Computed values

At the EV93 level, trigonal Mg₂Hg₃ZnS₆ [No. 156] (external pressure of 2 GPa) shows a calculated E_gap of 1.14 eV.
At the HSE06+D3 level, CS2 [Pnma] shows a calculated E_gap of 4.17 eV.
At the DFT (LDA) level, orthorhombic Ti₃Nb [No. 59] shows a calculated E_gap of 0.00 eV. In the lab, Ti3Nb (phase not stated) shows a band gap of 0 eV (a metal, no gap).
At the hybrid DFT (HSE06) level, monoclinic BiTeS [No. 12] (ε_biax = +2% in the (001) plane) shows a calculated E_gap of 0.00 eV.
At the DFT (LDA) level, hexagonal Pd₃InSn₂ [No. 191] shows a calculated E_gap of 0.00 eV.
According to HSE06+D3(BJ), rhombohedral nitrogen [No. 167] has a calculated E_gap of 9.40 eV. Measurements on N2 (Pa-3) find an optical gap of 8.5 eV (film, 6 K, VUV absorption).
At the DD-RSH-CAM level, K2Ti4O9 [C2/m] shows a calculated E_gap of 6.63 eV. In the lab, it shows a band gap of 3.54 eV (optical absorption edge).
At the vdW-DF level, rhombohedral Pb₄HgS₅ [No. 166] shows a calculated E_gap of 0.78 eV.
At the vdW-DF-cx level, tetragonal IrAlO₄ [No. 109] shows a calculated E_gap of 0.00 eV.
According to hybrid DFT (HSE06), Mg5Zr4 [I4/mmm] (-1% biaxial strain in the (110) plane) has a calculated E_gap of 0.00 eV.
At the DD-r²SCANH level, triclinic C₆H₉N₅Pd [No. 2] (external pressure of 2 GPa) shows a calculated E_gap of 6.10 eV.
At the HSE12s level, tetragonal FeIr₆Cu [No. 123] (-1.2% uniaxial deformation along [110]) shows a calculated E_gap of 0.00 eV.
At the hybrid DFT (HSE06) level, orthorhombic BaGa₄O₇ [No. 31] (ε_biax = +1% in the (001) plane) shows a calculated E_gap of 4.64 eV.
At the r²SCAN+D4 level, rhombohedral bismuth oxyfluoride [No. 166] shows a calculated E_gap of 3.50 eV. In the lab, BiOF (P4/nmm) shows a band gap of 3.93 eV (powder, diffuse reflectance).
According to DD-r²SCANH, orthorhombic Cs₂PdF₃Br [No. 38] has a calculated E_gap of 5.61 eV.
At the hybrid DFT (HSE06) level, cubic Ba₂IrPtS₆ [No. 225] shows a calculated E_gap of 0.00 eV.
According to hybrid DFT (HSE06), tetragonal WCr₂PtP [No. 123] has a calculated E_gap of 0.00 eV.
According to hybrid DFT (HSE06), trigonal PbZn₂SeTe₂ [No. 156] has a calculated E_gap of 1.12 eV.
According to hybrid DFT (HSE06), monoclinic LiLu₂NbO₆ [No. 14] (ε_biax = -0.8% in the (010) plane) has a calculated E_gap of 5.25 eV.
According to hybrid DFT (HSE06), trigonal Y₂Pd₆In [No. 164] has a calculated E_gap of 0.00 eV.
At the hybrid DFT (HSE06) level, B1 strontium oxide shows a calculated E_gap of 4.77 eV. As measured, SrO (Fm-3m) has a band gap of 5.8 eV.
At the HSE06+D3 level, tetragonal CHN [No. 107] (external pressure of 1.5 GPa) shows a calculated E_gap of 8.07 eV.
At the hybrid DFT (HSE06) level, Cu2CdSiS4 [Aem2] shows a calculated E_gap of 0.00 eV. Measurements on Cu2CdSiS4 (orthorhombic, Pmn21) find a band gap of 2.45 eV.
At the DFT (PBEsol) level, orthorhombic SrMnNiGe₂ [No. 22] (F222-ordered) (remark: doubtful) shows a calculated E_gap of 0.00 eV.